DFT results

Q: What does GGA-PBEsol give for Nb1 O4 V1 (Cmmm, #65) (at 4 GPa)?
A: The net magnetic moment μ is 0.3 μB per atom.

Task: estimate the GGA-PBE result for Cd2 Ni8 Tb1 Tm1 (R3m, #160).
Answer: unit-cell parameter a 4.956 Å and c 24.23 Å

Task: estimate the r²SCAN result for Ti (Im-3m, #229).
Answer: electronic DOS in a window of about ±0.2 eV centered on the Fermi energy 2.215 states/eV per atom and Fermi-surface average of vF 3.026 10⁵ m/s

Q: What does GGA-PBEsol give for Suzuki phase Li6MgF8 (-2% biaxial strain in the (110) plane)?
A: The ΔE vs. the undeformed cell is 3.145 meV atom⁻¹ and the ⟨σ∥⟩ (tension positive) is -2.794 GPa.

Q: What does r²SCAN+D3(BJ) give for Nb2Mo2S5Se3 (P3m1) (+1.6% biaxial strain in the (0001) plane)?
A: The atomic volume is 20 Å³/atom.

Task: estimate the GGA-PBEsol result for N3 Nb1 Ta2 (P-6, #174) (-0.5% biaxial strain in the (0001) plane).
Answer: unit-cell parameter a 5.161 Å, c 2.903 Å, ρ_calc 12.32 g/cc, avg. NN distance rNN 2.069 Å, shortest Ta–neighbor distance in the first coordination shell 2.027 Å and distance from tantalum to the furthest atom in its first coordination sphere 2.146 Å

Experimentally, BaTiO3 (P4mm) has a band gap of 3.2 eV.
Q: What does GW (G₀W₀@LDA) give for rhombohedral BaTiO3?
A: The calculated energy band gap is 4.2 eV.

Q: What does MACE-MPA-0 (machine-learned potential) give for Au1 Cu1 Sn8 (C222, #21)?
A: The ΔEf is 0.0 eV/atom.

Task: estimate the REBO (force field) result for a two-dimensional (2D) nanosheet of Mo1 S2 (+1.5% uniaxial strain in its plane, at right angles to a shortest lattice vector, other dimensions held) (remark: without LO-TO splitting).
Answer: top zone-centre optical mode 501 1/cm

Task: estimate the r²SCAN result for Al1 In3 N6 Sc2 (Pm, #6) (-1% uniaxial strain along [100]).
Answer: calculated Eg (direct) 2.220 eV

Task: estimate the SevenNet-0 (machine-learned potential) result for rhombohedral double perovskite Ba2BiSbO6.
Answer: total energy with respect to the Fm-3m structure -8.38 meV atom⁻¹

Task: estimate the GGA-PBE result for Bi1 Zn2 (I41/amd, #141) (remark: doubtful: it includes the strain energy of another functional's geometry).
Answer: ΔEf 0.2 eV/atom